| Formula | Symmetry | Case | Method | Remark | Highest zone-center phonon frequency [cm⁻¹] | lab value |
|---|---|---|---|---|---|---|
| SiSn | R3m | - | GGA-PBEsol | without LO-TO splitting | 346 | - |
| Pd3Cd | Pm-3m | - | GGA-PBEsol | without LO-TO splitting | 209 | - |
| HfMnPtRh | F-43m | - | GGA-PBEsol | without LO-TO splitting | 193 | - |
| Al₃IrMg₂ | R3̄m | - | GGA-PBEsol | without LO-TO splitting | 474 | - |
| SnTe₂ | R3̄m | - | r²SCAN+D3(BJ) | without LO-TO splitting | 184 | - |
| CN₅Ta₆ | P6̄m2 | - | PET-OMat-S (machine-learned potential) | without LO-TO splitting | 673 | - |
| BeTe₃Zn₂ | P3m1 | - | PET-MAD-S 1.6+D3(BJ) (machine-learned potential) | without LO-TO splitting | 462 | - |
| LiSr2LaSe4 | P2/m | - | HSE | without LO-TO splitting | 204 | - |
| InVO4 | Cmcm | - | GGA-PBEsol | without LO-TO splitting | 933 | highest zone-centre phonon 918 cm⁻¹ (Raman) |
| BrISr | C2/m | - | rVV10 | without LO-TO splitting | 152 | - |
| AsBSi₂ | I4̄2d | +1.5% equibiaxial strain in (001) | GGA-PBEsol | without LO-TO splitting | 725 | - |
| Y3RhZn2 | P4/mmm | - | PET-OMat-S (machine-learned potential) | without LO-TO splitting | 176 | - |
| GaAl3N4 | I-42m | - | PET-OMAD-S (machine-learned potential) | without LO-TO splitting | 703 | - |
| MoTa₄ | R3̄m | ε = +2.25% along [112̄0], all other strain components zero | r²SCAN | without LO-TO splitting | 205 | - |
| Al₃Ga₄InN₈ | R3m | - | r²SCAN | without LO-TO splitting | 827 | - |
| Sn2CuIn | P4/mmm | - | HSE | without LO-TO splitting | 134 | - |
| AlLa₂Ni₂ | Immm | - | GGA-PBEsol | without LO-TO splitting | 276 | - |
| CoGeV | P6₃/mmc | - | DFT-LDA | without LO-TO splitting | 307 | - |
| MgZnS2 | I-42d | at 4 GPa | r²SCAN | without LO-TO splitting | 387 | - |
| Y3GaAlSb5 | R3m | - | GGA-PBEsol | without LO-TO splitting | 298 | - |
| LaO₂Rb | P6₃/mmc | same cell size and shape as KLaO₂ | r²SCAN | without LO-TO splitting | 452 | - |
| AgCl₅Li₄ | R3m | uniaxial strain ε = -1% along [11̄00] | r²SCAN | without LO-TO splitting | 429 | - |
| ordered Rb₀.₅Li₀.₅Cl | P4/nmm | - | HSE | without LO-TO splitting | 385 | - |
| Hg₆S₃Se₂Te | P3m1 | - | GGA-PBEsol | without LO-TO splitting | 265 | - |
| Cd₃ClI₂P | Pm | - | r²SCAN | without LO-TO splitting | 344 | - |
| Ga₃RhSr | I4mm | - | SevenNet-l3i5 (machine-learned potential) | without LO-TO splitting | 191 | - |
| Sn2PtS4Se2 | P3m1 | on the lattice of Ti2PtS4Se2 | rVV10 | without LO-TO splitting | 356 | - |
| AlGaNP | Pmc2₁ | - | GGA-PBEsol | without LO-TO splitting | 695 | - |
| stannite-type Cu₂MnSe₄Sn | - | -1% equibiaxial strain in (001) | r²SCAN | without LO-TO splitting | 232 | - |
| AgGa3As2Se2 | P-4m2 | +2.4% biaxial strain in the (110) plane, other dimensions held | HSE | without LO-TO splitting | 270 | - |
| MoSbBi | I4/mmm | at 1 GPa | rVV10 | without LO-TO splitting | 226 | - |
| GaGeMn₂ | I4mm | - | PET-OMat-S (machine-learned potential) | without LO-TO splitting | 335 | - |